compound, symmetry, system, measured, theory, remark, calculated band gap Eg [eV]
Ta3Nb, Cmcm, -, -, DFT (PBEsol), -, 0.00
W2CrSe4Te2, P3m1, at 2 GPa, -, GW (G0W0@r2SCAN), -, 0.79
Ge3O4, Pbam, +2.25% shear strain between [100] and [010], -, N12, -, 1.73
SrTiPb2O6, F-43m, -, -, r2SCAN meta-GGA, -, 2.24
Zn7PbSe7Te, P3m1, -, -, DFT (PBEsol), -, 0.22
hexagonal WO3, P6/mmm, +2% biaxial strain in the (11-20) plane, "WO3 (P6/mmm): band gap = 2.81 eV (nanostructure, UV-vis diffuse reflectance)", DD-RSH-CAM, -, 1.80
AgY3As2Te2, P-4m2, -, -, r2SCAN meta-GGA, -, 1.30
Gd2S3-type yttrium oxide, -, at 7.5 GPa, "Y2O3 (bixbyite, Ia-3) at ambient pressure: band gap = 5.5 eV", HSE06 hybrid DFT, -, 4.24
Ba3SrMg2Si4O14, Cm, under uniaxial strain of +2% in the [010] direction, -, r2SCAN meta-GGA, -, 5.10
Ba2BO3Br, P321, -, -, r2SCAN meta-GGA, doubtful: two programs disagree under PBEsol, 3.21
Pb2CdSnTe4, R-3m, -, -, HISS, -, 0.56
hexagonal Mn5Ge3, P63/mcm, -2.4% biaxial strain in the (0001) plane, "unstrained Mn5Ge3 (P63/mcm): band gap = 0 eV (metallic, no gap)", DFT (PBEsol), -, 0.00
Ta2MoO8, Cmm2, -, -, MS2, -, 1.48
CoAg3Au2Sn8, Pm, -, -, GAM, -, 0.00
Cr5Ir, P4/mmm, at 8 GPa, -, DFT (PBEsol), -, 0.00
Ag2HgSiS3Te, Cm, +2% biaxial strain in the (010) plane, -, DFT (PBEsol), doubtful: the gap is so narrow that the bands may be crossed or inverted, 0.05
SnGe5SeTe5, Pm, -, -, HSE06 hybrid DFT, -, 0.73
Ca2ZrO4, I4/mmm, -, -, DD-RSH-CAM, -, 5.95
Pb2Hf7O16, R-3, -, -, DD-r2SCANH, -, 5.13
LaCoAlGa, Cmc21, -, -, vdW-DF-cx, -, 0.00
HfV3C3Si, R3m, lattice fixed to that of HfTa3C3Si, -, HSE06 hybrid DFT, -, 0.00
Ti5Ge, P-62m, -, -, HSE06 hybrid DFT, -, 0.00
AgHgSI, Pmma, -, -, DSH, -, 2.69
Sn2HgSeTe2, I4/mmm, -, -, AM05+U+SOC, -, 0.00